Computed values

1. intermetallic Ca2RhCuGa (Imm2, No. 44): HISS volume 21.1 Å³/atom
2. IrGa2 (P-62m): SG4 volume 14.7 Å³/atom; vs measured: IrGa2 (Cmcm): volume = 15.32 Å³/atom (diffraction)
3. ZrIrGe (P-6m2): rSCAN volume 16.7 Å³/atom
4. ScInN2 (I41/amd): PET-OMAD-S+D3(BJ) (machine-learned potential) volume 11.6 Å³/atom
5. CsBrF6 (R-3m, No. 166): HSE volume 19.5 Å³/atom; vs measured: CsBrF6 (R-3): volume = 17.48 Å³/atom (diffraction)
6. Sc2TiMnAu8 (I4/mmm): GGA-PBEsol volume 17.1 Å³/atom
7. Cd5MgS2Te4 (P3m1, No. 156), at 3 GPa: HISS volume 29.4 Å³/atom
8. scandium carbide Sc3C2 (P-3m1, No. 164), at 5 GPa: GGA-PBEsol volume 15.0 Å³/atom
9. ordered Cd0.4Zn0.6S0.8Te0.2 (R3m, No. 160): GGA-PBEsol volume 22.9 Å³/atom
10. calcium zinc aluminum germanide Ca3ZnAl3Ge2 (P-62m, No. 189): SOGGA volume 20.2 Å³/atom
11. magnesium nickel oxide Mg2NiO3 (Immm, No. 71), -0.5% axial strain in the [100] direction: r²SCAN+rVV10 volume 9.1 Å³/atom
12. calcium gold arsenide CaAuAs (P-6m2, No. 187), +3% axial strain in the [1-100] direction: PET-MAD-S 1.6 (machine-learned potential) volume 23.0 Å³/atom
13. cesium indium bromide CsInBr2 (R-3m, No. 166): DFT-LDA volume 37.5 Å³/atom
14. MgZnO2 (P4/nmm), at 2 GPa: SevenNet-0 (machine-learned potential) volume 9.8 Å³/atom
15. rock salt MgO: GGA-PBEsol volume 9.4 Å³/atom; vs measured: volume = 9.33 Å³/atom (diffraction)
16. copper indium sulfide CuInS2 (R3m, No. 160): GGA-PBEsol volume 20.8 Å³/atom; vs measured: CuInS2 (I-42d): volume = 21.04 Å³/atom (diffraction)
17. SrAgSi (P63/mmc): r²SCAN+SOC volume 25.2 Å³/atom
18. titanium zinc silicide Ti3Zn2Si (P4/mmm, No. 123): HSEsol volume 14.5 Å³/atom
19. ordered HgSn0.5Ge0.5P2 (I-4, No. 82): SCAN+rVV10 volume 23.4 Å³/atom
20. ZnSe (P6222): GGA-PBEsol volume 20.1 Å³/atom; vs measured: ZnSe (F-43m): volume = 22.55 Å³/atom (diffraction)
21. B2 IrAl (Pm-3m), +2.25% biaxial strain in the (110) plane: r²SCAN+rVV10 volume 13.7 Å³/atom
22. MnFeZn2 (Fm-3m): HSE volume 14.3 Å³/atom
23. SiC (P3m1, No. 156), +3% axial strain in the [11-20] direction: GGA-PBEsol volume 10.5 Å³/atom; vs measured: unstrained SiC (R3m): volume = 10.33 Å³/atom (diffraction)
24. Y2CSe (R-3m, No. 166): GGA-PBEsol volume 19.5 Å³/atom